PBE predicts that WAl2 in Fm-3m has a density of electronic states g(E) within roughly 0.2 eV on either side of the Fermi level of 1.153 states/eV per atom and a ⟨v_F⟩ of 3.764 10⁵ m/s. Measurements on Sr2Fe2OS2F2 (I4/mmm) find an ordered moment of 3.3 μB (for Fe, give or take 0.1, taking the structure to be a non-collinear two-k one, at 12 to 20 K, by neutron diffraction, on a powder). PBE gives Sr2Fe2OS2F2 in I4/mmm (spins ferromagnetic) a density of electronic states g(E) within roughly 0.2 eV on either side of the Fermi level of 0.359 states/eV per atom and a largest single-site spin moment (m_max) of 3.221 μB. PBEsol gives monoclinic Mo2W in C2/m ((001)-plane biaxial strain: +2%, cell clamped out of plane) a density of electronic states g(E) within roughly 0.2 eV on either side of the Fermi level of 0.557 states/eV per atom, an energy relative to the unstrained structure of 23.94 meV atom⁻¹ and an average in-plane stress (tensile positive) of 12.14 GPa. PBEsol gives Sb4Se2STe3 in Cm (+4.5% biaxial strain in the (010) plane, other dimensions held) (remark: doubtful: the average over energy may be far from the value at the Fermi level itself, and can even change the other way) a density of electronic states g(E) within roughly 0.2 eV on either side of the Fermi level of 0.208 states/eV per atom. LDA gives monoclinic LaS4V in P2/m (keeping the LaVSe4 lattice) a density of electronic states g(E) within roughly 0.2 eV on either side of the Fermi level of 0.669 states/eV per atom, a spin polarisation in the vicinity of the Fermi level of 86.58 % and a largest single-site spin moment (m_max) of 2.068 μB. r2SCAN predicts that monoclinic AgCu2Sn in Pm has a density of electronic states g(E) within roughly 0.2 eV on either side of the Fermi level of 0.231 states/eV per atom. PBE gives TaNb2N3 in I4/mmm a density of electronic states g(E) within roughly 0.2 eV on either side of the Fermi level of 0.449 states/eV per atom. In experiments on NNb (Fm-3m), the shear modulus is 165 GPa (Voigt average of elastic constants measured by neutron scattering), the Young's modulus is 360 GPa (cubic, 298 K), the C11 is 608 GPa (295 K, neutron scattering) and the C12 is 134 GPa (295 K, neutron scattering). PBE predicts that cubic NNb has a density of electronic states g(E) within roughly 0.2 eV on either side of the Fermi level of 0.457 states/eV per atom, a ⟨v_F⟩ of 8.638 10⁵ m/s, a Voigt–Reuss–Hill shear modulus of 123.7 GPa, a Hill Young's modulus E_H of 327.1 GPa, an elastic constant C11 of 638.7 GPa and an elastic constant C12 of 140.3 GPa.